Calculated properties

Q: What does r2SCAN+U give for orthorhombic Li2CrCl4 [Cmce] (remark: the magnetic order is undecided)?
A: The net magnetic moment μ is 0.57 μB per atom.

Q: What does PBEsol give for tetragonal RbNaO [P4/nmm]?
A: The net magnetic moment μ is 0.00 μB per atom.

Q: What does r2SCAN give for tetragonal BaLu2ZnO5 [I4/mcm]?
A: The mass density is 8.94 g/cc, the ΔE vs. competing phases is 55 meV atom⁻¹ and the E_coh per atom is 6.03 eV per atom.

Task: estimate the r2SCAN result for ZnBe2CrN4 [Pc].
Answer: V/N 9.1 Å3/atom

Task: estimate the PBE result for cubic CeNi4Hg [F-43m].
Answer: net magnetic moment μ 0.00 μB per atom

Q: What does r2SCAN+U give for rhombohedral Cs2NaCoF6 [R-3m] (remark: the magnetic order is undecided)?
A: The net magnetic moment μ is 0.00 μB per atom.

Task: estimate the r2SCAN+rVV10 result for orthorhombic GaRh3Se5 [Pmn21].
Answer: net magnetic moment μ 0.00 μB per atom

Q: What does r2SCAN give for tetragonal Fe4NiAl8 [I4mm]?
A: The maximum local magnetic moment is 1.11 Bohr magnetons, the magnetisation μ_0M is 0.00 T, the magnitude of the spin polarisation P at the Fermi energy is 0.0 % and the energetic preference for ferromagnetism over the lowest-lying alternative ordering is -17 meV per magnetic atom.

Task: estimate the r2SCAN result for orthorhombic Ti3MoB6 [Amm2].
Answer: net magnetic moment μ 0.00 μB per atom

Task: estimate the HSE06 result for monoclinic Cs3Zn4Sb5O18 [C2/m].
Answer: calculated min. direct gap 2.17 eV

Task: estimate the r2SCAN+D4 result for hexagonal Bi2Ge2Te5 [P-3m1].
Answer: V/N 31.3 Å3/atom

Q: What does r2SCAN give for anti-K2NiF4-type Ca4Bi2O?
A: The V/N is 26.4 Å3/atom.

Task: estimate the PBE result for tetragonal CeCuAs2 [P4/nmm].
Answer: net magnetic moment μ 0.00 μB per atom

Task: estimate the r2SCAN result for tetragonal LiTi4MoAl4 [P4/m].
Answer: net magnetic moment μ 0.00 μB per atom

Q: What does HSE06 with spin-orbit coupling give for orthorhombic CsSnBr3?
A: The E_g,dir − E_g (HSE06+SOC) is 0.00 eV and the HSE06 band gap reduction due to spin-orbit coupling is 0.32 eV.

Q: What does HSE06 give for TaI2Cl2 [Immm]?
A: The calculated band-gap energy is 0.68 eV.

Q: What does r2SCAN+rVV10 give for PaCI3 [C2/m] (remark: the magnetic order is undecided)?
A: The net magnetic moment μ is 0.20 μB per atom.

Q: What does HSE06 give for trigonal SrPa2O6 [P-3m1]?
A: The calculated band-gap energy is 5.03 eV.

Task: estimate the r2SCAN result for cubic LiNi3B [Pm-3m].
Answer: mass density 6.00 g/cc, E_coh per atom 4.45 eV per atom and total density of states (TDOS) at E_F 0.10 per eV per atom

Task: estimate the r2SCAN+rVV10 result for tetragonal Li2CaTa2O7 [I4/mmm].
Answer: elastic shear modulus 86 GPa and elastic modulus 208 GPa

Task: estimate the r2SCAN+rVV10 result for cubic Tl3SbSe3 [P213].
Answer: V/N 30.1 Å3/atom

Task: estimate the PBE result for orthorhombic NaCdAs [Pnma].
Answer: formation energy from the elements -0.39 eV per atom

Task: estimate the r2SCAN+rVV10 result for Li2AgF5 [C2/c].
Answer: elastic shear modulus 18 GPa and elastic modulus 47 GPa

Experimentally, AsI3 (R-3) has a volume of 40.19 Å³/atom (diffraction).
Task: estimate the PBE+MBD result for rhombohedral AsI3 (scheme: MBD, parts: molecules).
Answer: equilibrium volume V_0 at the PBE+MBD level 38.21 Å3/atom